DFT results

hafnium titanium chromium nitride Hf2TiCrN4 (space group Cmmm, no. 65)
functional: r²SCAN
remark: doubtful
density of states within about 0.4 eV of the Fermi energy: 0.461 states/eV per atom
spin polarization around the Fermi energy: 8.91 %
largest on-site spin moment: 2.625 μB

intermetallic CaCuAuSn2 (space group P-1, no. 2)
functional: HSE06
density of states within about 0.4 eV of the Fermi energy: 0.324 states/eV per atom

Ge3Si2C (space group P3m1, no. 156)
functional: HSE06
density of states within about 0.4 eV of the Fermi energy: 0.058 states/eV per atom

intermetallic Nb11Ru (space group Immm, no. 71), uniaxial strain ε = -1.5% along [010]
functional: r²SCAN
density of states within about 0.4 eV of the Fermi energy: 1.072 states/eV per atom
strain energy: 2.784 meV atom⁻¹
tension-positive uniaxial stress: -3.003 GPa

intermetallic Ba2Au6AlTl5 (space group Pm, no. 6)
functional: HISS
density of states within about 0.4 eV of the Fermi energy: 0.322 states/eV per atom

TaSe5 (space group Cmcm), -0.5% biaxial strain in the (100) plane
functional: r2SCAN+D3(BJ)
density of states within about 0.4 eV of the Fermi energy: 0.337 states/eV per atom
strain energy: 0.228 meV atom⁻¹
avg. in-plane stress (+ = tension): -0.327 GPa

titanium tantalum oxide TiTaO4 (space group P2/c, no. 13)
functional: r²SCAN
density of states within about 0.4 eV of the Fermi energy: 0.286 states/eV per atom
spin polarization around the Fermi energy: 93.57 %
largest on-site spin moment: 0.813 μB
configurational energy (P21/c ordering taken as zero): -5.340 meV atom⁻¹

lithium titanium tantalum oxide Li2Ti3TaO8 (space group P4332, no. 212)
functional: OFR2
density of states within about 0.4 eV of the Fermi energy: 0.458 states/eV per atom

manganese molybdenum fluoride MnMoF6 (space group P63/mmc, no. 194)
functional: TM
density of states within about 0.4 eV of the Fermi energy: 0.643 states/eV per atom
spin polarization around the Fermi energy: 3.24 %
largest on-site spin moment: 4.718 μB

scandium zirconium niobium carbide ScZr2NbC4 (space group P-1, no. 2)
functional: HSE06
density of states within about 0.4 eV of the Fermi energy: 0.117 states/eV per atom

copper indium germanide Cu9In2Ge (space group P4/mmm, no. 123), biaxially strained by +2% in the (110) plane, cell otherwise fixed
functional: r2SCAN+SOC
density of states within about 0.4 eV of the Fermi energy: 0.304 states/eV per atom
strain energy: 9.627 meV atom⁻¹
avg. in-plane stress (+ = tension): 5.431 GPa

barium copper chromium arsenide BaCuCrAs2 (space group I-4m2, no. 119), UUD spin structure
functional: AM05
density of states within about 0.4 eV of the Fermi energy: 0.762 states/eV per atom
spin polarization around the Fermi energy: 7.61 %
largest on-site spin moment: 2.316 μB
relative energy (ferromagnetic start = 0): 206.8 meV per Cr atom

TaWS2Se2 (space group Pm, no. 6)
functional: r2SCAN+D3(BJ)
density of states within about 0.4 eV of the Fermi energy: 0.310 states/eV per atom

tungsten molybdenum chromium carbide W2Mo2CrC5 (space group Pm, no. 6), Amm2-type order, 0% pairs of dissimilar atoms
functional: mBEEF
density of states within about 0.4 eV of the Fermi energy: 0.226 states/eV per atom

Y8C2BiSb3 (space group Amm2, no. 38)
functional: BEEF-vdW
density of states within about 0.4 eV of the Fermi energy: 0.718 states/eV per atom

SrCu4Sn2 (space group I4/mcm), +2.4% biaxial strain in the (001) plane
functional: PBEsol
density of states within about 0.4 eV of the Fermi energy: 0.310 states/eV per atom
avg. in-plane stress (+ = tension): 3.385 GPa

Mo3Co4Ni5 (space group P4/mmm), on the lattice of Fe3Co4Ni5
functional: PBEsol
density of states within about 0.4 eV of the Fermi energy: 1.202 states/eV per atom

MnFe2SiGe (space group Pmma, no. 51)
functional: HSEsol
density of states within about 0.4 eV of the Fermi energy: 0.377 states/eV per atom
spin polarization around the Fermi energy: -34.62 %
largest on-site spin moment: 3.751 μB

Sc2Al3SiGe (space group P-1), +4.5% biaxial strain in the (001) plane, other dimensions held
functional: PBEsol
density of states within about 0.4 eV of the Fermi energy: 0.338 states/eV per atom
strain energy: 44.74 meV atom⁻¹
avg. in-plane stress (+ = tension): 8.246 GPa

scandium bismuth selenide Sc4BiSe3 (space group Fmmm, no. 69)
functional: r2SCAN+SOC
density of states within about 0.4 eV of the Fermi energy: 0.583 states/eV per atom

WPS5 (space group C2/c, no. 15)
functional: MS-PBEl
density of states within about 0.4 eV of the Fermi energy: 0.338 states/eV per atom

intermetallic Ag3AuIn8 (space group Ibam, no. 72)
functional: r²SCAN
density of states within about 0.4 eV of the Fermi energy: 0.346 states/eV per atom
configurational energy (P422 ordering taken as zero): -1.303 meV atom⁻¹

Hf3SnS5Te3 (space group P3m1)
functional: r2SCAN+rVV10
density of states within about 0.4 eV of the Fermi energy: 0.209 states/eV per atom

Ti2Si5C5Sn2 (space group R3m, no. 160)
functional: rMS-RPBEl
density of states within about 0.4 eV of the Fermi energy: 0.355 states/eV per atom
spin polarization around the Fermi energy: 14.48 %
largest on-site spin moment: 0.269 μB

C14 TiCr2
functional: HSE06
density of states within about 0.4 eV of the Fermi energy: 0.441 states/eV per atom

vanadium molybdenum tantalum selenide VMo2TaSe8 (space group P3m1, no. 156), uniaxial strain ε = +1.5% along [11-20]
functional: LDA
density of states within about 0.4 eV of the Fermi energy: 0.350 states/eV per atom
spin polarization around the Fermi energy: -6.14 %
largest on-site spin moment: 0.748 μB

La8Sb3As2S3 (space group C2/m, no. 12), uniaxial strain ε = -0.5% along [001]
functional: r²SCAN
density of states within about 0.4 eV of the Fermi energy: 0.372 states/eV per atom
strain energy: 0.201 meV atom⁻¹
tension-positive uniaxial stress: -0.415 GPa

intermetallic MnCoNi2 (space group Pmmm, no. 47), +0.75% biaxial strain parallel to (001)
functional: PBEsol
density of states within about 0.4 eV of the Fermi energy: 1.277 states/eV per atom
largest on-site spin moment: 2.885 μB
strain energy: 1.551 meV atom⁻¹
avg. in-plane stress (+ = tension): 3.160 GPa

TaNbW2Co8 (space group P3m1), -4.5% uniaxial strain along [1-100]
functional: HSE06
density of states within about 0.4 eV of the Fermi energy: 0.668 states/eV per atom
strain energy: 29.44 meV atom⁻¹
tension-positive uniaxial stress: -16.66 GPa

Cu4P6N12O (space group I-43m, no. 217)
functional: r²SCAN
density of states within about 0.4 eV of the Fermi energy: 0.402 states/eV per atom
spin polarization around the Fermi energy: -73.20 %
largest on-site spin moment: 0.555 μB

low-temperature monoclinic BaBiO3 (space group P21/c, no. 14), +3% biaxial strain parallel to (001)
functional: PBEsol
density of states within about 0.4 eV of the Fermi energy: 0.096 states/eV per atom
strain energy: 19.08 meV atom⁻¹
avg. in-plane stress (+ = tension): 6.219 GPa

pyrochlore Lu2V2O7, at p = 6 GPa
functional: vdW-DF2
density of states within about 0.4 eV of the Fermi energy: 0.396 states/eV per atom
spin polarization around the Fermi energy: 92.96 %
largest on-site spin moment: 0.960 μB
experimental value: Lu2V2O7 (Fd-3m) at ambient pressure: ordered moment = 0.97 μB (powder, for V, 5 K, SQUID saturation moment per V)